Simulation summary

1. Sc2GeTiO7 (Cm, No. 8): GGA-PBE ΔHf -2.93 eV atom⁻¹
2. WMoS3Se (P3m1, No. 156), -0.5% biaxial strain in the (0001) plane: HSE06@PBE calculated E_gap 1.22 eV
3. TaSi4C5 (P3m1, No. 156): PET-OMat-S (machine-learned potential) (remark: without LO-TO splitting) top zone-centre optical mode 848 cm^-1
4. zinc-blende ZnS, -1% biaxial strain in the (001) plane: GGA-PBEsol lowest optical-branch frequency at the BZ center (negative for an imaginary mode) 283.2 cm^-1, direction-averaged optical dielectric constant 6.063, isotropically averaged refractive index n(λ → ∞) 2.462, signed birefringence (nε − nω) 0.018 [experiment: unstrained ZnS (F-43m): refractive index 2.37 (at 589 nm); unstrained ZnS (wurtzite, P63mc): size of the birefringence 0.02; unstrained ZnS (zincblende, F-43m): electronic permittivity 5]
5. InTe (R3m, No. 160): PBE+D3(BJ) calculated E_gap 0.21 eV [experiment: InTe (I4/mcm): band gap 0.22 eV (polycrystal, optical absorption)]
6. W3Mo2C5 (Cm, No. 8), +0.75% biaxial strain in the (100) plane: GGA-PBEsol density of electronic states g(E) within roughly 0.2 eV on either side of the Fermi level 0.177 states/eV per atom, strain energy Es 2.854 meV atom⁻¹, mean in-plane stress σ∥ (positive = tensile) 6.162 GPa
7. Li2Zn2PAs (R3m, No. 160), +2.4% biaxial strain in the (0001) plane: CHGNet 0.3.0 (machine-learned potential) strain energy Es 3.787 meV atom⁻¹, mean in-plane stress σ∥ (positive = tensile) 1.568 GPa
8. Tl2PbZnBr6 (P4/mmm, No. 123), at 1.5 GPa: GGA-PBE unit-cell edge length a 5.650 Å, unit cell dimension c 10.74 Å, mass density 5.623 g cm⁻³, average nearest-neighbor distance ⟨dNN⟩ 2.849 Å, mean bond length between the Tl site and its 12 nearest neighbours 3.942 Å
9. PtPd2 (Fmmm): WC volume 14.7 A^3/atom
10. ScY2AlO6 (Cm, No. 8): GGA-PBE ΔHf -3.29 eV atom⁻¹
11. alpha-Si3N4 (P31c), -0.5% biaxial strain in the (11-20) plane: GGA-PBEsol calculated E_gap 4.50 eV [experiment: unstrained Si3N4 (P31c): optical gap 5.6 eV (powder, diffuse reflectance edge)]
12. LaCu3S3 (R-3, No. 148): LDA (remark: doubtful: it includes the strain energy of another functional's geometry) ΔHf -1.00 eV atom⁻¹
13. ScGe2TaO6 (Fm-3m, No. 225): AM05 volume 12.7 A^3/atom
14. EuPbSeTe (R3m, No. 160), -1.5% biaxial strain in the (0001) plane: GGA-PBEsol largest atomic spin magnetic moment 6.613 μ_B, strain energy Es 2.778 meV atom⁻¹, mean in-plane stress σ∥ (positive = tensile) -0.915 GPa
15. NaRuO2 (R-3m, No. 166), -4.5% uniaxial strain along [0001]: PET-OMat-S+D3(BJ) (machine-learned potential) (remark: without LO-TO splitting) top zone-centre optical mode 493 cm^-1
16. ZrMoS4 (P-6m2, No. 187): GFN1-xTB (tight binding) (remark: doubtful: it relaxed to a cell whose proportions differ from the given one's by over 8%; without LO-TO splitting) top zone-centre optical mode 366 cm^-1
17. GeSiO4 (Fmmm, No. 69), at 4 GPa: GLLB-SC effective mass of electrons 0.61 m_e
18. Sr4As3 (I-43d, No. 220): GGA-PBE lowest optical-branch frequency at the BZ center (negative for an imaginary mode) 56.91 cm^-1
19. Ti2Ru4PtAl3 (R3m, No. 160): r²SCAN unit-cell edge length a 4.283 Å, unit cell dimension c 26.20 Å, mass density 9.288 g cm⁻³, average nearest-neighbor distance ⟨dNN⟩ 2.577 Å, shortest center-to-vertex distance in the Ru coordination polyhedron 2.525 Å, d_max from Ru to its first coordination shell 3.049 Å
20. ScNbGa2 (P4/mmm): PBE+D2 (remark: doubtful: it includes the strain energy of another functional's geometry) ΔHf -0.35 eV atom⁻¹
21. PbGeSi4N8 (Pm): GGA-PBEsol mean bond length between the Pb site and its 4 nearest neighbours 2.084 Å
22. ThC12 (Fm-3m, No. 225): GGA-PBEsol density of electronic states g(E) within roughly 0.4 eV on either side of the Fermi level 0.258 states/eV per atom
23. LiC (Immm, No. 71), +1% biaxial strain in the (010) plane: GGA-PBEsol volume 11.6 A^3/atom [experiment: unstrained LiC (Immm): volume 11.99 Å³/atom (diffraction)]
24. orthorhombic PdSi, +2.4% biaxial strain in the (010) plane, other dimensions held: GGA-PBEsol average nearest-neighbor distance ⟨dNN⟩ 2.463 Å, shortest center-to-vertex distance in the Pd coordination polyhedron 2.463 Å, d_max from Pd to its first coordination shell 2.954 Å